formula; symmetry; case; theory; remark; result; observed
tetragonal Th2N2Se; No. 139; neutral missing selenium atom, 25-atom cell, from the pure elements; r2SCAN+D3(BJ)-ATM; doubtful: it includes the strain energy of another functional's geometry; formation energy 4.93 eV; -
cubic CsPbCl3; -; -; PBE; -; formation enthalpy -1.57 eV per atom; -
cubic Cd4Se3S; No. 215; neutral missing sulfur atom, 32-atom cell, from the pure elements; RPBE; doubtful: it includes the strain energy of another functional's geometry; formation energy 2.95 eV; -
rock-salt InN (110); No. 225; 8.2 Å film; PBEsol; -; electron work function 4.54 eV; -
orthorhombic ZrTi3O8; No. 21; substitutional niobium on the titanium site (site 2 of 2), 1 in 9; PBEsol; doubtful; "total spin moment per cell 0.333 μB; highest spin moment of any atom 0.076 μB"; -
orthorhombic WMoSi4; No. 65; neutral missing molybdenum atom, 36-atom cell; AM05; -; density of states N(E) averaged over approximately EF ± 0.4 eV 0.123 states/eV per atom; -
IrCuAl2; Pmmm; Si substituting for Al, under -3% of biaxial strain in the (100) plane, 6.25% Si; PBE; -; "lattice constant a 2.907 Å; lattice parameter b 3.189 Å; c 5.851 Å; avg. dopant–NN distance (14 neighbors) 2.766 Å; lattice volume change on a per-atom basis 0.980 %"; -
rutile-type IrO2 (110); -; 12.6 Å film; r2SCAN+D3(BJ); -; electron work function 6.03 eV; -
YTaO4; P21; N substituting for O (site 2 of 4), 1 in 16; PBE; -; energy of substitution 5.05 eV; -
orthorhombic ZrNb2 (010); No. 69; 14.8 Å film; PET-OMAD-S (machine-learned potential); -; surface energy σ 1.71 J m-2; -
alpha-V2O5 (010); No. 59; 11.5 Å film; PBEsol; -; surface energy σ 0.70 J m-2; -
CuInP2Se6; P-31c; sheet, 1 layer; PBE+D3(BJ); -; CBM depth below vacuum 4.39 eV; -
NiCu; -; (100) thin film, about 8 Å thick ({111} on the underlying cubic axes), with Fe for the outermost Cu; PBEsol; -; "mean nearest-neighbour distance 2.421 Å; thickness between the outermost atoms 6.135 Å; separation between a replacement atom and the closest atom in the rest of the thin film 2.411 Å"; -
monoclinic ZrTiO4 (001); No. 12; 12.9 Å film; AM05; -; E_vac − E_VBM 7.95 eV; -
Hf2ZrSe6; P-31m; sheet, 3 layers; PBE+D3(BJ); -; CBM depth below vacuum 5.15 eV; -
orthorhombic Ti2CoNiSi8; No. 65; substitutional manganese on the titanium site, 1 in 4; PBE; -; "lattice constant a 7.136 Å; lattice parameter b 13.62 Å; c 3.566 Å; avg. dopant–NN distance (8 neighbors) 2.551 Å; lattice volume change on a per-atom basis -2.258 %"; -
tetragonal LaOI; No. 129; neutral interstitial lithium atom, 24-atom cell, from the pure elements; MACE-MPA-0 (machine-learned potential); -; formation energy -0.32 eV; -
zinc-blende CdTe (110); -; 9.3 Å film; HSE06@PBE; -; E_vac − E_VBM 5.74 eV; ionisation energy = 5.8 eV ((110) face)
cubic BAs; -; neutral missing arsenic atom, 54-atom cell; PBEsol; -; "theoretical widest band gap in the vicinity of the Fermi level 0.463 eV; theoretical highest occupied to lowest unoccupied eigenvalue gap 0.000 eV"; undoped BAs (zincblende, F-43m): band gap = 1.82 eV
NbWS2Se2; P-6m2; -; PBE+D3(BJ); -; "lattice constant a 3.274 Å; c 12.41 Å"; -
monoclinic Sb4Se3Te3; No. 6; 2D sheet, 2 layers; PBE+D3(BJ); doubtful; E_vac − E_VBM 4.43 eV; -
rhombohedral ScGaO3; No. 161; -; LDA; doubtful: it includes the strain energy of another functional's geometry; formation enthalpy -3.01 eV per atom; -
wurtzite GaAs (10-10); No. 186; 10.3 Å film; LDA; -; E_vac − E_VBM 5.09 eV; GaAs (F-43m): ionisation energy = 5.4 eV
rhombohedral InGaP2; No. 166; substitutional germanium on the phosphorus site, 1 in 14; PBEsol; doubtful: it includes the strain energy of another functional's geometry; energy of substitution 0.29 eV; -